DFT (PBE) run on gamma-nickel finished: N(E) within ~0.2 eV of E_F = 1.699 states/eV per atom, Fermi velocity averaged over the Fermi surface = 2.813 10⁵ m/s, spin polarization ratio near the Fermi energy = -79.57 %, largest atomic spin magnetic moment = 0.673 μB, G_VRH = 94.81 GPa, VRH-averaged elastic modulus E = 244.7 GPa; vs experiment: ordered moment 0.6 μB (for Ni, reduced to saturation at 0 K), shear modulus 76 GPa (electroformed), Young's modulus 200 GPa (fcc, 298 K)
DFT (PBE) run on TaTi4C5 [R-3m] finished: N(E) within ~0.2 eV of E_F = 0.218 states/eV per atom
DFT (PBE) run on HfTi3CN [Amm2], -1% uniaxial strain along [100] finished: N(E) within ~0.2 eV of E_F = 0.564 states/eV per atom
revPBE run on Ag4Cu3Al [Pmm2], +3% biaxial strain in the (100) plane finished: N(E) within ~0.2 eV of E_F = 0.329 states/eV per atom
DFT (PBE) run on TiCoNiSi3 [R3m], +1% biaxial strain in the (0001) plane finished: N(E) within ~0.2 eV of E_F = 0.470 states/eV per atom, energy relative to the unstrained structure = 1.937 meV atom⁻¹, mean biaxial stress (tension positive) = 2.484 GPa
r2SCAN meta-GGA run on Ti2Ru4PtAl3 [R3m], -3% uniaxial strain along [0001] finished: N(E) within ~0.2 eV of E_F = 0.308 states/eV per atom, energy relative to the unstrained structure = 12.85 meV atom⁻¹, uniaxial stress (+ tensile, − compressive) = -9.969 GPa
DFT (PBE) run on Ti3Co2NiSi3 [Amm2], -3% uniaxial strain along [100] finished: N(E) within ~0.2 eV of E_F = 0.828 states/eV per atom
DFT-LDA run on Hf3TiC4 [Cmmm], +4.5% shear strain between [010] and [100] finished: N(E) within ~0.2 eV of E_F = 0.142 states/eV per atom, energy relative to the unstrained structure = 12.40 meV atom⁻¹, shear component of the stress tensor = 7.793 GPa
DFT (PBEsol) run on B2 TaW finished: N(E) within ~0.2 eV of E_F = 0.684 states/eV per atom, Fermi velocity averaged over the Fermi surface = 7.137 10⁵ m/s, G_VRH = 79.83 GPa, VRH-averaged elastic modulus E = 217.7 GPa, single-crystal elastic constant C11 = 391.3 GPa, single-crystal elastic constant C12 = 202.4 GPa
r2SCAN meta-GGA run on ZrTi4N5 [Immm], +2% biaxial strain in the (001) plane finished: N(E) within ~0.2 eV of E_F = 0.434 states/eV per atom, energy relative to the unstrained structure = 13.63 meV atom⁻¹, mean biaxial stress (tension positive) = 10.75 GPa
rSCAN run on PbZrNAs [P3m1] finished: N(E) within ~0.2 eV of E_F = 0.426 states/eV per atom, Fermi velocity averaged over the Fermi surface = 6.534 10⁵ m/s
PW91 run on AuTlO2 [R-3m] finished: N(E) within ~0.2 eV of E_F = 0.328 states/eV per atom, Fermi velocity averaged over the Fermi surface = 3.188 10⁵ m/s
r2SCAN+rVV10 run on HfVTiO6 [P3m1], at 10 GPa finished: N(E) within ~0.2 eV of E_F = 0.258 states/eV per atom, spin polarization ratio near the Fermi energy = 100 %, largest atomic spin magnetic moment = 1.073 μB
BLYP run on W2Ta2Si3Ge [Pmm2] (remark: doubtful: it relaxed to a cell whose proportions differ from the given one's by over 8%) finished: N(E) within ~0.2 eV of E_F = 0.535 states/eV per atom
DFT-LDA run on NiAl [P63/mmc] finished: N(E) within ~0.2 eV of E_F = 0.312 states/eV per atom
revPBE run on rock-salt AgF [Fm-3m], -1.2% uniaxial strain along [001] (remark: doubtful) finished: N(E) within ~0.2 eV of E_F = 0.162 states/eV per atom